DFT results

Within r2SCAN+D3(BJ), a gold-on-vanadium substitution in tetragonal lanthanum vanadate (1 out of 6) is found to have a theoretical gap between filled and empty levels of 0.538 eV. Within HSE06, a neutral titanium vacancy defect in Ti2VSi6 [#21] (36-atom host supercell, chemical potentials taken from the elemental phases) (remark: doubtful: it includes the strain energy of another functional's geometry) is found to have a formation energy of 4.27 eV. the (11-20) RhCo2Ni surface [#156] (3.8 Å thick layer) was studied in HSE06, where its work function equals 4.37 eV. Within r2SCAN, La2MnPd3Sb4 [#21] (remark: not the ground state) is found to have a density of states within about 0.4 eV of the Fermi level of 0.382 states/eV per atom, a spin polarisation near the Fermi level of -6.67 % and a largest spin moment on one atom of 4.188 μB. A neutral zinc vacancy defect (site 1 of 2) in Cu2Zn3 [#43] (30-atom host supercell) was studied in LDA (remark: doubtful), where its density of states within about 0.4 eV of the Fermi level equals 0.208 states/eV per atom. Within HSE06, the (110) ordered Cs0.2Rb0.8Br surface [#139] (6.9 Å thick layer) is found to have a surface energy of 0.09 J/m2. A sheet of GeSe [R-3m] (1 layer) was studied in rVV10 (remark: doubtful), where its electron affinity equals 3.47 eV. In the lab, GeSe (Pnma) shows an electron affinity of 4.27 eV (ionisation energy less the band gap). Within r2SCAN+D3(BJ), Mg8Bi [#139] is found to have a formation energy of -0.03 eV/atom. the (110) Ca2AuGa surface [#123] (7.6 Å thick layer) was studied in HSE06 (remark: doubtful: it includes the strain energy of another functional's geometry), where its surface energy equals 0.70 J/m2. Neutral antisite zinc on the iridium sublattice (next to 12 Ir) in Ir7Zn [#225] (Ir-rich environment, 32 atoms per supercell) was studied in SCAN+rVV10 (remark: doubtful: it includes the strain energy of another functional's geometry), where its formation energy equals 0.46 eV. Within r2SCAN+D3(BJ), a neutral sulfur vacancy defect (site 1 of 8) in Hf2ZrNbS8 [#6] (24-atom host supercell, chemical potentials taken from the elemental phases) is found to have a formation energy of 3.61 eV. A tellurium-on-selenium substitution in a sheet of HfSe2 (hafnium diselenide) (1 out of 32) was studied in vdW-DF3-opt1, where its ionization potential equals 5.74 eV.